We ran GGA-PBEsol on a slab cut parallel to the (110) plane of ErPd2Sn (thickness ≈ 9 Å) (remark: doubtful) and found that its net magnetic moment μ is 0.63 Bohr magnetons per atom.
We ran r²SCAN on Ce incorporated on the Hf sublattice (Ce<sub>Hf</sub>) in HfSe<sub>3</sub> (P2<sub>1</sub>/m) (1 in 8) (remark: doubtful: it includes the strain energy of another functional's geometry) and found that its ΔE<sub>sub</sub> is -0.91 eV.
We ran r2SCAN+rVV10 on a (110) slab of Zr<sub>2</sub>AgIn (P4/mmm) (4.4 Å film) and found that its electronic DOS in a window of about ±0.2 eV centered on the Fermi energy is 1.384 states/eV per atom.
When a (110) slab of Fe<sub>7</sub>Co (Fmmm) (4.0 Å film) is calculated with r²SCAN, the E<sub>surf</sub> is 2.41 J m⁻².
When Si incorporated on the P sublattice (Si<sub>P</sub>) in a sheet of GeP (1 in 18) is calculated with GGA-PBEsol, the ionization energy is 5.46 eV.
When a (100) slab of SrCuSeF (P4/nmm) (6.0 Å film) is calculated with N12-SX, the calculated minimum direct band gap is 1.671 eV. Measurements on SrCuSeF (P4/nmm) find a band gap of 2.8 eV (film, UV-vis-NIR optical transmission).
We ran SCAN0 on ZnTa<sub>2</sub>N<sub>4</sub> (Fd-3m) and found that its volume is 11.7 A^3/atom.
When Au<sub>3</sub>Zn<sub>7</sub>Cu (Cm) is calculated with HSE, the formation energy per atom is -0.19 eV per atom.